r2SCAN meta-GGA gives CdZn3O4 [Pm] (+1.5% biaxial strain in the (001) plane) a hole mass (harmonic mean over directions) of 0.414 m_e.

r2SCAN+D3(BJ) predicts that wurtzite GaN [P6_3mc] has a volume of 11.6 Å³/atom. In the lab, GaN (P63mc) shows a volume of 11.52 Å³/atom (diffraction).